Simulation summary

| formula | symmetry | case | method | remark | result | observed |
|---|---|---|---|---|---|---|
| TaYN₂O | Pmc2₁ | neutral V(Y), 40 atoms/cell | HSE06 | - | theoretical largest Eg near the Fermi energy 1.806 eV; theoretical energy separation between the highest filled and lowest empty states 1.616 eV; net μ_spin per cell 1 Bohr magnetons; maximum site-projected spin moment 0.627 Bohr magnetons | undoped TaYN2O (alloy, Pnma): band gap 2.1 eV (diffuse reflectance) |
| niobium trisulfide-I | P-1 | Ti(Nb) (site 2 of 2), 1 out of 8 | HSE06+D3(BJ) | doubtful: the cell isn't fully relaxed | theoretical largest Eg near the Fermi energy 0.360 eV; theoretical energy separation between the highest filled and lowest empty states 0.000 eV | undoped NbS3 (P-1): band gap 1.0 eV (photoconduction edge) |